First-principles data

Within LDA, hexagonal SbNbC2 in P63mc (external pressure of 1 GPa) is found to have a calculated Eg (direct) of 1.268 eV.
Within r2SCAN, monoclinic LaScHf2O7 in C2/c (ordered, space group C2, 33% unlike pairs) (remark: doubtful) is found to have a directionally averaged hole effective mass (harmonic mean) of 1.971 m0.
An atomically thin sheet of TiSnTeSSe2 (isotropic in-plane strain of +2%) was studied in PBE, where its valence band maximum below the vacuum level equals 5.60 eV.
Within MACE-MPA-0 (machine-learned potential), orthorhombic Sr2CuTl2O6 in Cmce (-2.4% uniaxial strain parallel to [010]) is found to have a strain-induced change in total energy of 2.469 meV/atom and a σ_uniaxial (tensile > 0) of -2.177 GPa.
Ge3Si3N8 in R3 (+0.75% uniaxial strain along [0001]) was studied in PET-OMAD-S (machine-learned potential), where its strain-induced change in total energy equals 0.740 meV/atom and its σ_uniaxial (tensile > 0) equals 2.953 GPa.
monoclinic CuVAsO6 in Cc was studied in PBEsol, where its formation energy equals -1.46 eV per atom.
Within r2SCAN+rVV10, CrSe2 in P-3m1 (+3% uniaxial strain along [11-20]) is found to have a magnetic moment per atom of 0.78 μB/atom.
Within PET-MAD-S 1.6 (machine-learned potential), trigonal In3Al3N5P in P3m1 (biaxial ε∥ = +1.5%, (0001) plane) is found to have a volume per atom of 14.6 Å3/atom.
Within HSE06, monoclinic Nb2TiVS8 in Cm (biaxial ε∥ = +2%, (001) plane) is found to have a calculated bandgap of 0.00 eV.
zabuyelite (lithium carbonate) in C2/c (biaxial ε∥ = -2.25%, (100) plane) was studied in PBE (remark: without LO-TO splitting), where its maximum zone-center phonon frequency (no LO-TO splitting) equals 1460 cm-1. Experiment gives unstrained Li2CO3 (C2/c) a highest zone-centre phonon of 1468 cm⁻¹ (powder, ATR infrared spectroscopy).
orthorhombic TaW2ReSe8 in Pmm2 (-1.6% uniaxial strain parallel to [001]) was studied in PBE+D3(BJ) (remark: doubtful), where its maximum local spin moment equals 0.252 μ_B.
Within PBEsol, TaNb2N3 in Amm2 (-1.5% uniaxial strain along [100]) is found to have a volume per atom of 10.5 Å3/atom.
Within PBEsol, trigonal VFeC in P3m1 (external pressure of 2 GPa) is found to have a magnetic moment per atom of 0.26 μB/atom.
Within r2SCAN, orthorhombic LaYPt4Si4 in Cmmm is found to have a density of states N(E) averaged over approximately EF ± 0.2 eV of 0.338 states/eV per atom.
Within PBE0@PBE, cristobalite-type boron arsenate in I-4 is found to have a calculated bandgap of 7.09 eV.
Within PBE+D4, B2 lithium fluoride (external pressure of 6 GPa) is found to have a volume per atom of 7.8 Å3/atom. As measured, LiF (Fm-3m) at ambient pressure has a volume of 8.17 Å³/atom (diffraction).
A sheet of Cd2SeS was studied in PET-OMat-S (machine-learned potential), where its formation energy equals -0.41 eV per atom.
Within LDA, monoclinic Mo2Pt4NiSi5 in Pm (remark: doubtful: it includes the strain energy of another functional's geometry) is found to have a formation energy of -0.49 eV per atom.
Within GFN1-xTB (tight binding), trigonal TiSeS in P-3m1 (+0.8% uniaxial strain parallel to [11-20]) (remark: doubtful: it relaxed to a cell whose proportions differ from the given one's by over 8%) is found to have a density of states N(E) averaged over approximately EF ± 0.2 eV of 0.622 states/eV per atom, a strain-induced change in total energy of 0.480 meV/atom and a σ_uniaxial (tensile > 0) of 0.681 GPa.
trigonal In3GaSe4 in P3m1 was studied in PET-OMat-S+D3(BJ) (machine-learned potential) (remark: without LO-TO splitting), where its maximum zone-center phonon frequency (no LO-TO splitting) equals 253 cm-1.
trigonal Pb3ZrHf2O9 in P-3m1 was studied in PBE, where its conduction-band effective mass equals 0.28 m0.
Within HSE06@PBE, SnGe2O6 in C222 (on the lattice of SnSi2O6) is found to have a calculated bandgap of 4.72 eV.
trigonal TiSi7C8 in P3m1 (biaxial ε∥ = -3%, (0001) plane) was studied in GFN1-xTB (tight binding) (remark: doubtful: the gap is so narrow that the bands may be crossed or inverted), where its calculated Eg (direct) equals 0.597 eV.
trigonal GaBAsSb in P3m1 was studied in PBE, where its volume per atom equals 20.4 Å3/atom.
tetragonal Sr2RuTiO6 in P4/mmm (+1.6% biaxial strain parallel to (001), zero out-of-plane strain) was studied in LDA (remark: doubtful), where its maximum local spin moment equals 0.104 μ_B.
Within r2SCAN, orthorhombic Pb3F5I in Cmc21 (+1.2% [010]/[100] shear strain) is found to have a calculated Eg (direct) of 3.916 eV.
Within PBE, cubic IrNiSi in F-43m is found to have a density of states N(E) averaged over approximately EF ± 0.2 eV of 0.872 states/eV per atom and a mean Fermi speed of 3.453 10⁵ m/s.
Within PBE, Fe2Pt3Ni in P2/m is found to have a magnetic moment per atom of 1.30 μB/atom.
hexagonal Y2CrMnO6 in P-6m2 (biaxial ε∥ = -1.2%, (10-10) plane) was studied in PBE, where its lattice parameter c equals 11.53 Å, its crystallographic density Dx equals 5.037 g cm⁻³, its mean nearest-neighbor separation equals 1.998 Å, its shortest Y–X distance (X in the first shell) equals 2.260 Å, its maximum first-shell Y–neighbour separation r_max equals 2.288 Å and its εzz (z normal to the (10-10) plane) equals 1.284 %.
Within PBEsol, InSc2AlO6 in R3 is found to have a volume per atom of 11.0 Å3/atom.
cubic potassium bismuthide was studied in r2SCAN, where its ν_VRH equals 0.263.
Within PBE, Al2NP in P-4m2 is found to have a low-frequency dielectric constant of 12.0.